DFT results

Crystal  Space group  Case  Method  Remark  Result  experiment
aluminium oxide (Al$_{2}$O$_{3}$)  Pna2$_{1}$, no. 33  -  HSE  -  theoretical band gap E$_{g}$ 7.01 eV  Al2O3 (corundum (alpha), R-3c): optical gap 8.8 eV (300 K, optical spectroscopy)
WMoSe$_{4}$  P$\bar{6}$m2, no. 187  +1.6% biaxial strain in the (0001) plane  PBE+D3(BJ)  -  theoretical smallest valence-to-conduction band gap at the same k-point 1.175 eV  unstrained WMoSe4 (alloy, P63/mmc): smallest direct gap 1.56 eV (optical absorption at room temperature)
HfTiO4  P-4m2  -  r²SCAN  -  formation energy per atom -3.52 eV atom⁻¹  HfTiO4 (orthorhombic alpha-PbO2 type, disordered, Pbcn): formation enthalpy -2034 kJ/mol (powder, 298 K, oxide-melt solution calorimetry with tabulated oxide enthalpies)
TaZr$_{2}$TiO$_{8}$  C2/m, no. 12  -  GGA-PBEsol  -  theoretical band gap E$_{g}$ 0.00 eV  -
tetragonal PbTiO3  P4mm  -  PET-MAD-S 1.6 (machine-learned potential)  -  average volume per atom 13.1 Å^3/atom  volume 12.63 Å³/atom (diffraction)
2H-tungsten diselenide  -  +0.8% uniaxial strain along [1-100]  MACE-MPA-0+D3(BJ) (machine-learned potential)  without LO-TO splitting  maximum zone-center phonon frequency (no LO-TO splitting) 297 cm-1  unstrained WSe2 (P63/mmc): highest zone-centre phonon 310 cm⁻¹ (resonant Raman scattering)
InGaAlN3  Cm  -1.2% biaxial strain in the (010) plane  revPBE  -  electron effective mass 0.17 m_0  -
Hf$_{2}$TiS$_{6}$  P$\bar{3}$m1, no. 164  -  r²SCAN+D3(BJ)  -  ρ 5.204 g/cm³; average nearest-neighbour interatomic distance 2.498 Å; lattice constant a 3.557 Å; cell length c 17.39 Å; ⟨d$_{NN}$⟩ (S site, 3-fold coordination) 2.498 Å  -